Within PET-MAD-S 1.6 (machine-learned potential), wurtzite ZnS [P63mc, #186] is found to have a V/N of 19.6 Å³/atom. As measured, it has a volume of 19.81 Å³/atom (diffraction).